Computed values

Q: What does PBEsol+D3(BJ) give for Zn₅Ag₃Al₄ (space group No. 8) (remark: doubtful: it includes the strain energy of another functional's geometry)?
A: The energy relative to the composition-weighted average of Ag₂Al and Zn₂Al in their Cmcm forms is -17.26 meV/atom.

Q: What does HSE give for α-cristobalite SiO2 (space group P41212)?
A: The theoretical band gap Eg is 7.42 eV.
Experimentally, SiO2 (phase not stated) has a band gap of 9.0 eV (indirect).

Task: estimate the MACE-MPA-0 (machine-learned potential) result for BaRuP (space group No. 129).
Answer: V/N 27.0 Å^3/atom

Q: What does PET-OMAD-S (machine-learned potential) give for Au₂AgIn₂Sn (space group No. 115) (-1.5% biaxial strain in the (001) plane)?
A: The softest optical mode frequency at q = 0 (negative if unstable) is 36.36 cm-1.

Task: estimate the r²SCAN result for YSc₂In₂N₅ (space group No. 12).
Answer: a-axis lattice constant 10.78 Å, length of lattice vector b 3.306 Å, lattice parameter c 8.076 Å, crystal density 6.308 g/cm^3, mean nearest-neighbour (NN) spacing 2.277 Å and conventional unit-cell parameter β 118.9 deg

Q: What does HSE give for Ti₂NbPd (space group No. 225)?
A: The ΔHf is -0.24 eV/atom.

Q: What does PBEsol+D4 give for Mg4CdTe5 (space group R3m)?
A: The harmonic mean of the directional hole effective masses is 0.363 m_e.

Task: estimate the r²SCAN result for 10H-zinc monosulfide (+1.5% biaxial strain in the (11-20) plane, other dimensions held).
Answer: mean nearest-neighbour (NN) spacing 2.354 Å, shortest bond length from S to its first coordination sphere 2.353 Å and longest S bond length in the first coordination shell 2.365 Å

Q: What does optPBE-vdW give for MgAg₄Zn₂Ga (space group No. 123)?
A: The ΔHf is -0.07 eV/atom.

Task: estimate the GGA-PBEsol result for ordered In₀.₆Al₀.₄P (space group No. 119) (remark: without LO-TO splitting).
Answer: highest-frequency Γ mode without LO–TO splitting 422 cm-1

Task: estimate the MS0 result for cubic indium mononitride (+1.2% uniaxial strain along [111]).
Answer: theoretical band gap Eg 0.00 eV
Experiment gives unstrained InN (zincblende, F-43m) a band gap of 0.61 eV (direct).

Q: What does GGA-PBEsol give for KLaO₂ (space group No. 194)?
A: The Hill shear modulus is 32.81 GPa, the Young's modulus E in the Hill approximation is 85.11 GPa, the elastic modulus C11 is 162.0 GPa, the elastic modulus C12 is 59.93 GPa and the elastic modulus C13 is 27.92 GPa.

Task: estimate the r²SCAN result for AgAl3 (space group Cmcm).
Answer: room-temperature resistivity 6.7 uOhm cm

Task: estimate the BLYP result for ZnGaSn (space group Fmmm) (remark: doubtful: it includes the strain energy of another functional's geometry).
Answer: ΔHf 0.16 eV/atom

Task: estimate the GGA-PBEsol result for Ta4AlSi (space group I422).
Answer: density of states within about 0.4 eV of the Fermi energy 0.611 states/eV per atom

Q: What does HSE give for InGa2Al2As5 (space group I-4m2)?
A: The theoretical band gap Eg is 1.42 eV.

Q: What does DFT-LDA give for ScZn₂ (space group No. 191) (-1% biaxial strain in the (0001) plane) (remark: without LO-TO splitting)?
A: The highest-frequency Γ mode without LO–TO splitting is 268 cm-1.

Q: What does PET-OMat-S (machine-learned potential) give for MoGe (space group No. 198)?
A: The V/N is 15.6 Å^3/atom.

Q: What does HSE06+D3(BJ) give for ordered Hf₀.₅Ti₀.₅S₀.₂₅Se₁.₇₅ (space group No. 156) (+1% biaxial strain in the (0001) plane)?
A: The V/N is 22.1 Å^3/atom.

Q: What does AK13 give for Tl2HSI (space group P4mm)?
A: The theoretical minimum direct energy gap is 3.355 eV.

Q: What does r²SCAN give for CaCuO2 (space group P4/mmm) (+0.75% uniaxial strain along [110]) (remark: without LO-TO splitting)?
A: The highest-frequency Γ mode without LO–TO splitting is 592 cm-1.
In experiments on CaCuO2 (infinite-layer, P4/mmm), the highest zone-centre phonon is 573 cm⁻¹ (film, 300 K, infrared reflectivity).

Task: estimate the BEEF-vdW result for WNbS₂Se₂ (space group No. 187).
Answer: ΔHf -0.78 eV/atom

Q: What does HSE give for LaAg₃Al₂ (space group No. 191)?
A: The density of states within about 0.4 eV of the Fermi energy is 0.441 states/eV per atom.

Q: What does PBEsol+SOC give for Mg₂MnHgTe₄ (space group No. 156) (remark: not the ground state)?
A: The maximum spin magnetic moment on a single atom is 4.303 μB and the largest absolute orbital contribution to an atom's magnetic moment is 0.022 μB.

Task: estimate the GGA-PBEsol result for SrPbN2 (space group I-42d) (remark: without LO-TO splitting).
Answer: highest-frequency Γ mode without LO–TO splitting 545 cm-1

Task: estimate the BLYP result for Pb₂Nb₂O₇ (space group No. 36) (remark: doubtful: it includes the strain energy of another functional's geometry).
Answer: ΔHf -2.28 eV/atom

Q: What does r²SCAN give for CuCdGaS₃ (space group No. 8) (-1.5% biaxial strain in the (001) plane)?
A: The V/N is 20.4 Å^3/atom.

Task: estimate the vdW-DF-C09 result for BaRu₂BGe₂ (space group No. 123).
Answer: density of states within about 0.2 eV of the Fermi energy 0.343 states/eV per atom

Task: estimate the GGA-PBEsol result for LiMgTlF₄ (space group No. 107).
Answer: theoretical minimum direct energy gap 3.621 eV

Task: estimate the WC result for Cd2Pd3Si (space group R-3m).
Answer: density of states within about 0.4 eV of the Fermi energy 0.287 states/eV per atom

Q: What does PBE0 give for ordered Ga₀.₆Al₀.₄P₀.₆Sb₀.₄ (space group No. 44) (-2% biaxial strain in the (001) plane)?
A: The theoretical band gap Eg is 1.44 eV.

Task: estimate the PBEsol+DMFT result for L12 Ni₃Ga.
Answer: largest long-lived d-shell local moment in the paramagnetic state 0.167 μB, largest instantaneous d-electron local moment 1.012 μB and m*/m_band 1.737